DFT results

PET-MAD-S 1.6 (machine-learned potential) run on ordered PbSe₀.₅S₁.₅ in Fmm2 (remark: doubtful: the cell and its end members may not have kept one structure) finished: E_mix (ref. PbSe₂ and PbS₂, both I4/mcm) = 14.27 meV atom⁻¹
PBEsol run on GaAl₃B₂P₆ in P3m1 (remark: doubtful) finished: relative permittivity ε_r (electronic contribution, averaged over directions) = 9.659, average κ_L at 300 K = 21.18 W m-1 K-1, κ_L (⊥ c, 300 K) = 24.94 W m-1 K-1, κ_ph ∥ c at 300 K = 13.67 W m-1 K-1, average lattice thermal conductivity of the isotopically pure crystal at 300 K = 21.46 W m-1 K-1, n_∞ (orientational average) = 3.108
PBEsol run on ordered In₀.₇₅Ga₀.₂₅P in Pmm2 finished: ΔE_f = -0.24 eV per atom
HSE06 run on Sr₂LaRuO₆ in R3̄ (remark: not the ground state) finished: V/N = 14.7 Å³ per atom
PET-MAD-S 1.6 (machine-learned potential) run on orthorhombic cadmium titanium oxide in Pnma finished: V/N = 11.0 Å³ per atom; vs observed: CdTiO3 (Pna21): volume = 11.03 Å³/atom (diffraction)
PBE0 run on In2GaAsSb2 in I-4m2 finished: theoretical minimum direct band gap = 0.714 eV
r²SCAN+rVV10 run on NbTiB₄ in P6/mmm finished: ρλ product along [001] = 8.867 10⁻¹⁶ Ω m²
PET-OMat-S (machine-learned potential) run on eta-Mn3N2 in I4/mmm, -2.4% uniaxial strain along [001] finished: V/N = 9.6 Å³ per atom
TM run on LaNiCuSi2 in I-4m2, on the lattice of ZrNiCuSi2 finished: density of electronic states g(E) within roughly 0.2 eV on either side of the Fermi level = 0.578 states/eV per atom
HSE06 run on TaGa₂Al₃ in P4̄m2 finished: compression modulus = 104 GPa
r²SCAN+rVV10 run on CrNi₅ in Cmmm finished: V/N = 10.7 Å³ per atom
mBEEF run on ordered MgTe₀.₂₅Se₀.₇₅ in Pm3̄m, ε_biax = -2% in the (111) plane finished: V/N = 21.1 Å³ per atom
optB88-vdW run on HfZr₂Cu in P4/mmm finished: V/N = 19.8 Å³ per atom
r²SCAN+SOC run on V₈Rh in I4/mmm finished: density of electronic states g(E) within roughly 0.2 eV on either side of the Fermi level = 1.115 states/eV per atom
PBEsol run on ordered Cd₀.₂₅Zn₀.₇₅O in R3m, -2.4% biaxial strain parallel to (112̄0), zero out-of-plane strain (remark: without LO-TO splitting) finished: highest optical phonon frequency at Γ = 604 cm⁻¹
PBEsol run on ZrTiPt2Si2 in P-4m2, -1.5% biaxial strain in the (001) plane finished: V/N = 17.4 Å³ per atom
PBEsol run on Ca₂Pt₃Si in R3̄m finished: elastic constant C33 = 238.1 GPa, elastic constant C44 = 35.79 GPa, unscreened plasma energy averaged over polarisation directions = 4.904 eV, ħω_p,ab = 3.934 eV, Drude plasma energy ħω_p along the c axis = 6.418 eV, bulk resistivity × MFP, directional mean = 12.80 10⁻¹⁶ Ω m²
SG4 run on Ag2PtF6 in R-3 (remark: doubtful: it includes the strain energy of another functional's geometry) finished: ΔE_f = -1.11 eV per atom
PBEsol run on chalcopyrite copper indium telluride, under +3.6% shear between [110] and [001] finished: softest optical mode frequency at q = 0 (negative if unstable) = 47.92 cm⁻¹
PBEsol run on Lu3Ni2Au in P4/mmm (remark: without LO-TO splitting) finished: highest optical phonon frequency at Γ = 144 cm⁻¹
SG4 run on SrCaY2Au4Zn4 in C2/m finished: ΔE_f = -0.58 eV per atom
r2SCAN run on WHfSi₂ in P2₁/m finished: EPC constant λ = 0.348, electron mean free path (EMFP) at 300 K = 7.785 nm
SevenNet-l3i5 (machine-learned potential) run on Mg3ZnSi2O8 in R-3m finished: compression modulus = 165 GPa
PBEsol run on AuPt₂Zn in P4/mmm finished: density of electronic states g(E) within roughly 0.2 eV on either side of the Fermi level = 0.744 states/eV per atom, average v_F = 4.269 10⁵ m/s, Voigt–Reuss–Hill shear modulus = 60.87 GPa, VRH Young's modulus = 166.8 GPa, elastic constant C11 = 263.5 GPa, elastic constant C12 = 191.5 GPa
PBEsol run on NdPdGa₆ in P4/mmm finished: density of electronic states g(E) within roughly 0.2 eV on either side of the Fermi level = 1.195 states/eV per atom, spin polarization near the Fermi level = 73.43 %, largest single-site spin moment (m_max) = 3.147 μB
PET-OMat-S (machine-learned potential) run on ZrSnS₄ in I4̄ finished: elastic constant C44 = 8.36 GPa, Poisson's ratio ν_H in the Hill approximation = 0.237, longitudinal sound velocity v_l (polycrystalline) = 2.425 km s⁻¹, transverse wave speed c_T in a polycrystalline solid = 1.423 km s⁻¹, θ_D from elastic constants = 148.3 K
r²SCAN+D4 run on SrZn₂GaSi in I4mm, +1.6% uniaxial strain parallel to [100] finished: V/N = 19.4 Å³ per atom
PBEsol+SOC run on SnGeMoSiO₆ in R3 (remark: doubtful: it includes the strain energy of another functional's geometry) finished: E_mix (ref. Sn₂MoSiO₆ and Ge₂MoSiO₆, both R3) = -3.370 meV atom⁻¹
r²SCAN+D3(BJ) run on Cd₄Zn₃S₅Te₂ in R3m finished: V/N = 24.9 Å³ per atom
HSE06 run on In₄NAs₂P in P3m1 finished: V/N = 24.3 Å³ per atom
r2SCAN run on Cs5F4Cl in C2/m, +2.25% shear strain between [100] and [010] finished: mean NN distance = 2.999 Å, distance from fluorine to the closest atom in its first coordination shell = 2.920 Å, maximum distance from F to its first-shell neighbors = 3.346 Å
PBEsol run on LaPd₄Ag₂ in I4/mmm finished: ΔE_f = -0.41 eV per atom